Benchmark for double perovskite Sr2NiTeO6 (C2/m)

### Highest zone-center phonon (calculated without LO-TO splitting)
| source | value | notes |
|---|---|---|
| r2SCAN+U | 744 cm⁻¹ | calculated |
| measured | 762 cm⁻¹ | powder, Raman |

### Density
| source | value | notes |
|---|---|---|
| PBEsol | 6.216 g/cm³ | calculated |
| HSE06 | 6.14 g/cm³ | calculated |
| r2SCAN+U | 6.12 g/cm³ | calculated |
| r2SCAN | 6.15 g/cm³ | calculated |
| measured | 6.15 g/cm³ | monoclinic distorted perovskite, X-ray density, X-ray diffraction |